First-principles data

Calculations on Ba2GaNbO6 (Fm-3m) (+3% biaxial strain in the (111) plane) with DFT (PBEsol) yield a volume of 13.5 Å³ per atom.
Calculations on L12 Pt3Ni (Pm-3m) with PET-OMat-S (machine-learned potential) yield a volume of 14.5 Å³ per atom.
Calculations on Ta3Nb4 (I4/mmm) (-0.75% biaxial strain in the (110) plane) with r2SCAN+D3(BJ) yield a volume of 17.6 Å³ per atom.
Calculations on RbAs (Cmcm) with r2SCAN meta-GGA yield a volume of 35.3 Å³ per atom. When RbAs (P212121) is measured, the volume is 34.27 Å³/atom (diffraction).
Calculations on monoclinic ZrSe₂Br₂ (C2/m) with r2SCAN+D3(BJ) yield a volume of 27.6 Å³ per atom.
Calculations on orthorhombic Cu₂CdGeS₂Se₂ (Fmm2) with HSE06 hybrid DFT yield a volume of 21.7 Å³ per atom.
Calculations on BaPd5 (P6/mmm) with PET-OMAD-S (machine-learned potential) yield a volume of 18.8 Å³ per atom.
With SevenNet-l3i5 (machine-learned potential), we obtain for monoclinic Rb₂MgZn₂Se₄ (C2/m) a volume of 27.5 Å³ per atom.